First-principles data

At the DFT (PBE) level, HfNb<sub>2</sub>V<sub>3</sub>N<sub>6</sub> (P3m1) shows a volume of 9.9 Å^3/atom.

At the PET-OMat-S+D3(BJ) (machine-learned potential) level, Rb2NiF6 (Fm-3m) (+1% biaxial strain in the (001) plane) shows a volume of 17.0 Å^3/atom. In experiments on unstrained Rb2NiF6 (Fm-3m), the volume is 16.83 Å³/atom (diffraction).

At the DFT-LDA level, Sc<sub>2</sub>AlBiO<sub>6</sub> (R3) shows a volume of 11.2 Å^3/atom.

At the DFT (PBE) level, GaBi (R-3m) shows a volume of 27.9 Å^3/atom.